Simulation summary

compound & space group & system & method & remark & result & experiment \\
\hline
MgPb$_{2}$Se$_{3}$ & P-3m1, #164 & - & vdW-DF-C09 & - & atomic volume 26.3 Å³ per atom & - \\
FeAs$_{2}$ & Pnnm, #58 & - & BEEF-vdW & - & atomic volume 15.5 Å³ per atom & volume = 15.19 Å³/atom (diffraction) \\
Sc$_{3}$MnPb$_{2}$ & P-3m1, #164 & - & TM & - & total magnetic moment per atom 0.38 μB/atom & - \\
Pd$_{2}$In$_{3}$ & P-3m1, #164 & -2% [11-20] uniaxial strain & r²SCAN & doubtful & E$_{strain}$ 2.372 meV per atom & - \\
rock-salt PbSe & Fm-3m, #225 & - & r²SCANh+SOC & - & computed bandgap 0.32 eV & band gap = 0.27 eV (powder, diffuse reflectance) \\
Cs$_{2}$AgRhF$_{6}$ & Fm-3m, #225 & - & BLYP & doubtful: it includes the strain energy of another functional's geometry & ΔH$_{f}$ -2.11 eV/atom & - \\
Zr$_{2}$Sn & I4/mmm, #139 & - & DFT-LDA & - & ΔH$_{f}$ -0.50 eV/atom & - \\
ordered K$_{0.5}$Li$_{0.5}$I & Cmcm, #63 & - & GGA-PBEsol & - & highest Gamma-point phonon wavenumber of the calculated cell 325.7 cm^-1 & - \\
zinc-blende SiGe & F-43m & - & GGA-PBEsol & - & atomic volume 21.2 Å³ per atom & - \\
ordered MoTe$_{0.5}$Se$_{1.5}$ & C2/m, #12 & - & rVV10 & - & directionally averaged hole effective mass (harmonic mean) 1.210 m0; G$_{Hill}$ 28.68 GPa; isotropic Young's modulus in the Voigt–Reuss–Hill (VRH) scheme 71.13 GPa; highest Gamma-point phonon wavenumber of the calculated cell 315.9 cm^-1; ν$_{H}$ 0.240 & - \\
Na$_{2}$Fe$_{2}$OTe$_{2}$ & I4/mmm, #139 & - & DFT-LDA & - & total magnetic moment per atom 1.10 μB/atom & - \\
TaNbSiC$_{3}$ & P3m1, #156 & - & GGA-PBEsol & without LO-TO splitting & highest optical phonon frequency at Γ 718 cm^-1 & - \\
MgCdSn2P4 & I-4 & - & SCAN & doubtful: it includes the strain energy of another functional's geometry & ΔH$_{f}$ -0.25 eV/atom & - \\
Fr$_{3}$CsPt$_{2}$H$_{4}$ & Amm2, #38 & - & BEEF-vdW & - & ΔH$_{f}$ -0.27 eV/atom & - \\
MnIn & P6/mmm, #191 & -2% [11-20] uniaxial strain & DFT-LDA & - & total magnetic moment per atom 1.50 μB/atom & - \\
AgCNS & Pnnm & +1.5% biaxial strain in the (001) plane & GGA-PBEsol & - & lowest optical phonon frequency at Γ (imaginary shown as negative) 18.63 cm^-1 & - \\
Ba$_{2}$N$_{2}$H & C2/c, #15 & under biaxial strain of +1% in the (001) plane & r²SCAN & - & atomic volume 21.1 Å³ per atom & - \\
ordered Mg$_{0.5}$Zn$_{0.5}$S$_{0.75}$Se$_{0.25}$ & P3m1, #156 & +1% [11-20] uniaxial strain & GGA-PBEsol & - & lowest optical phonon frequency at Γ (imaginary shown as negative) 39.63 cm^-1; direction-averaged optical dielectric constant 5.322; orientationally averaged refractive index in the long-wavelength limit 2.307 & - \\
ordered GaSe$_{0.5}$S$_{0.5}$ & R3m, #160 & - & r²SCAN+D3(BJ) & - & atomic volume 23.0 Å³ per atom & - \\
ordered Hf$_{0.5}$Zr$_{0.5}$Mn$_{2}$ & F-43m, #216 & - & r²SCAN & - & density of states within about 0.2 eV of the Fermi energy 0.900 states/eV per atom; degree of spin polarisation around E$_{F}$ 61.34 %; largest atomic spin magnetic moment 1.698 μ_B & - \\
TiNb$_{5}$In$_{2}$ & I4/mmm, #139 & - & PET-OMAD-S (machine-learned potential) & - & bulk elastic modulus 134 GPa & - \\
PrNiB2 & Amm2 & - & GGA-PBEsol & not the ground state & theoretical density 6.691 g/cm^3; average nearest-neighbor distance ⟨d$_{NN}$⟩ 1.976 Å; lattice constant a 3.828 Å; unit-cell parameter b 4.902 Å; c 5.853 Å; mean first-shell distance ⟨R⟩ for the B site 1.619 Å & - \\
TiCuGaAl & Pmmm & - & HSE12s & without LO-TO splitting & highest optical phonon frequency at Γ 361 cm^-1 & - \\
Zr$_{2}$TaCN & C2, #5 & - & r²SCAN-L & doubtful: it includes the strain energy of another functional's geometry & ΔH$_{f}$ -1.06 eV/atom & - \\
ordered In$_{0.25}$Al$_{0.75}$N & R3m, #160 & - & r²SCAN & - & lowest optical phonon frequency at Γ (imaginary shown as negative) 94.04 cm^-1; direction-averaged optical dielectric constant 4.936; orientationally averaged refractive index in the long-wavelength limit 2.222 & - \\
Sr$_{2}$ZnIn$_{3}$ & Cm, #8 & - & MACE-MPA-0 (machine-learned potential) & - & ΔH$_{f}$ -0.42 eV/atom & - \\
MoInO4 & Cmmm & - & HSE & - & Debye temperature derived from elastic moduli 552.9 K & - \\
ordered Mg$_{0.2}$Cd$_{0.4}$Zn$_{0.4}$O & R3m, #160 & under biaxial strain of +2% in the (10-10) plane & GGA-PBEsol & - & atomic volume 13.6 Å³ per atom & - \\
NbCu$_{2}$ & Immm, #71 & lattice fixed to that of NbPd$_{2}$ & HSE & - & computed bandgap 0.00 eV & - \\
Li$_{3}$PS$_{4}$ & P-43m, #215 & - & BLYP & - & atomic volume 21.0 Å³ per atom & - \\
CaMg$_{5}$Bi$_{4}$ & P-3m1, #164 & - & MS1 & - & ΔH$_{f}$ -0.39 eV/atom & - \\
wurtzite ZnS & - & under biaxial strain of -1% in the (10-10) plane & HSE & - & computed direct gap E$_{g}$,dir 3.348 eV & unstrained ZnS (2H, P63mc): band gap = 3.91 eV (2 K, gap at Gamma) \\